Simulation summary

formula  symmetry  case  method  remark  result  measured
TiNb2Sb  Ama2  -  DFT-PBEsol  -  incompressibility 167 GPa  -
ScTaO4  C2/c  -  DFT-PBEsol  -  density 7.386 g/cc; average distance from each atom to its closest neighbor 1.940 angstrom; lattice parameter a 6.735 angstrom; cell parameter along the b axis 10.54 angstrom; c-axis lattice parameter 4.918 angstrom; lattice angle β of the conventional cell 131.7 °  -
KGaC  P6_3/mmc  -  SevenNet-l3i5 (machine-learned potential)  -  maximum zone-centre vibrational frequency of the computational cell 675.5 cm⁻¹  -
GaB2N2P  I-4m2  -  SCAN  -  atomic volume 9.6 Å³/atom  -
La2PtAgZn4  Amm2  -  MS0  doubtful: it includes the strain energy of another functional's geometry  formation energy from the elements -0.53 eV per atom  -
zircon-type LuPO4  I41/amd  -  DFT (r2SCAN)  -  lattice parameter a 6.798 angstrom; c-axis lattice parameter 5.964 angstrom; density 6.506 g/cc; average distance from each atom to its closest neighbor 1.658 angstrom; mean bond length at the P site for 4-fold coordination 1.538 angstrom  a = 6.792, c = 5.955 Å (zircon), density 6.5 g/cm³ (single crystal, Ce-activated)
Ca2Co3Zn  R-3m  -  DFT-PBEsol  -  lowest Γ-point phonon frequency excluding acoustic modes (imaginary reported as negative) 108.6 cm⁻¹  -
LiCu3TiTe4  P-43m  -  DFT (r2SCAN)  -  static dielectric constant 9.6  -
CsCaScF6  P-6  -  PET-MAD-S 1.6 (machine-learned potential)  -  lowest Γ-point phonon frequency excluding acoustic modes (imaginary reported as negative) 66.24 cm⁻¹  -
RhAg4  I4/m  -1.2% axial strain in the [001] direction  DFT-PBEsol  -  atomic volume 15.9 Å³/atom  -
Pd2Au2Al  I4/mmm  -  AM05  -  formation energy from the elements -0.51 eV per atom  -
GaAlSe2  Pnma  -  DFT (r2SCAN)  -  effective mass of electrons 0.43 m_e  -
Na2HfO3  C2/c  -  DD-RSH-CAM  -  calculated min. direct gap 7.328 eV  -
GePb2C2Sn  P3m1  -  r2SCAN-L  -  formation energy from the elements 0.90 eV per atom  -
LaYTl2S4  P2/m  +0.8% biaxial strain in the (001) plane  DFT-PBEsol  -  strain energy 0.882 meV atom⁻¹; average in-plane stress (σxx + σyy)/2 (tensile > 0) 0.660 GPa  -
NaAgSe  P6_3/mmc  -  DFT (LDA)  -  atomic volume 20.7 Å³/atom  -
MgNiTh2N4  Pmm2  -  hybrid DFT (HSE06)  without LO-TO splitting  highest phonon wavenumber at q = 0 (without LO–TO splitting) 610 cm⁻¹  -
Hf2AlC  C2/m  -  DFT (r2SCAN)  -  DOS within ~0.4 eV of EF 0.283 states/eV per atom; maximum zone-centre vibrational frequency of the computational cell 630.1 cm⁻¹  -
La2AsSe  P4/mmm  -  sX-LDA  -  DOS within ~0.2 eV of EF 0.312 states/eV per atom; mean Fermi velocity ⟨vF⟩ 8.160 10⁵ m/s  -
rhombohedral BaBiO3  R-3  +3.38% [1-100]/[0001] shear strain  DFT-PBEsol  doubtful: the cells may differ in a second way, such as a distortion that only some of them made, so their differences needn't come from the stated change; without LO-TO splitting  highest phonon wavenumber at q = 0 (without LO–TO splitting) 482 cm⁻¹  unstrained BaBiO3 (monoclinic distorted perovskite, C2/m): highest zone-centre phonon 570 cm⁻¹ (Raman scattering)
CdBe7S5Se3  P3m1  +1.5% biaxial strain in the (0001) plane  hybrid DFT (HSE06)  -  calculated band gap 3.02 eV  -
In3AlAs2Sb2  P3m1  -  DFT-PBEsol  -  formation energy from the elements -0.12 eV per atom  -
Sc4Sb2AsTe  Cmmm  at the lattice parameters of Sc4Bi2AsTe  DFT (r2SCAN)  -  DOS within ~0.2 eV of EF 0.358 states/eV per atom  -
GaAlN2  R-3m  pressure: 6 GPa  DFT (r2SCAN)  -  atomic volume 8.6 Å³/atom  -
CsScS2  R-3m  -  DFT-PBEsol  -  formation energy from the elements -1.75 eV per atom  -
Y2WMo  P4mm  -  r2SCAN-L  -  DOS within ~0.2 eV of EF 1.004 states/eV per atom; mean Fermi velocity ⟨vF⟩ 3.128 10⁵ m/s  -
PbAsO2I  Cmcm  -  DFT (r2SCAN)  -  formation energy from the elements -1.11 eV per atom  -
Mg4ZnS3Se2  R3m  -  TM  -  effective mass of electrons 0.21 m_e  -
Sc2InAlGa2N6  Pm  -  DFT-PBEsol  -  Hill shear modulus 121.6 GPa; Young's modulus (Voigt–Reuss–Hill average) 306.6 GPa; maximum zone-centre vibrational frequency of the computational cell 663.3 cm⁻¹; E_mix (ref. Sc2InGa3N6 and Sc2InAl3N6, both Pm) 7.79 meV atom⁻¹; Voigt-Reuss-Hill Poisson ratio ν_VRH 0.261; vL (polycrystal) 7.859 km s⁻¹  -
CaAg2SnSe4  I-4  -  DFT-PBEsol  -  c33 63.14 GPa; c44 7.04 GPa; Voigt-Reuss-Hill Poisson ratio ν_VRH 0.426; vL (polycrystal) 3.361 km s⁻¹; vt (polycrystal) 1.207 km s⁻¹; elastic Debye temperature θD 133.4 K  -
FeMnNi  I4mm  at the lattice parameters of FePdNi  DFT-PBEsol  -  average distance from each atom to its closest neighbor 2.520 angstrom; average Mn-site bond length (12 nearest neighbors) 2.609 angstrom  -
Cu2MgI4  I-42m  -  MACE-MPA-0 (machine-learned potential)  -  formation energy from the elements -0.66 eV per atom  -